| Formula | Space group | Case | Functional | Remark | Total magnetic moment per atom [Bohr magnetons per atom] | observed |
|---|---|---|---|---|---|---|
| AuCoF6 | P-1 | sheet, 3 layers | DFT (LDA) | doubtful | 0.2 | - |
| Ta2CrS6 | P-31m | - | SCAN+rVV10 | - | 0.2 | - |
| Heusler GaMnCo2 | Fm-3m | - | DFT-PBEsol | - | 1.0 | saturation moment per atom 1.012 μB (L21 full Heusler (Cu2MnAl type), magnetometry) |
| Co5Fe4(100) surface | I4/mmm | 8.4 Å film | DFT-PBEsol | - | 2.2 | - |
| L10 FeNi(110) surface | - | 5.2 Å film | DFT-PBEsol | - | 1.7 | - |
| CrRbCl3 | C2/c | - | vdW-DF2 | not the ground state | 0.8 | - |
| Ni3Pd3FeCo | P4mm | - | DFT (LDA) | - | 1.0 | - |
| AlCu5Co(100) surface | I4mm | 6.5 Å film | DFT-PBEsol | - | 0.2 | - |
| Al2Ni2Co | - | (10-11)-oriented slab, about 9 Å thick (on the ordered crystal's own axes), with In for the outermost Al | HSE12s | - | 0.7 | - |
| Ni5Pd2Co(001) surface | Immm | 7.5 Å film | r2SCAN+rVV10 | - | 0.8 | - |
| VCrRbCl6 | P312 | - | HSE12s | - | 0.7 | - |
| Co4Fe | - | (0001)-oriented slab, about 8 Å thick ({111} on the underlying cubic axes), with Pt for the outermost Co | rev-vdW-DF2+SOC | - | 1.5 | - |
| Ni2Pd5(100) surface | I4/mmm | 4.0 Å film | DFT-PBEsol | - | 0.5 | - |
| Pd2RhFe3(100) surface | Cmmm | 7.5 Å film | MS1 | - | 1.9 | - |
| InCrHf2(110) surface | P4/mmm | 6.9 Å film | PBEsol+SOC | doubtful | 0.3 | - |
| AuPd2Fe(110) surface | P4/mmm | 7.8 Å film | vdW-DF-cx | - | 0.9 | - |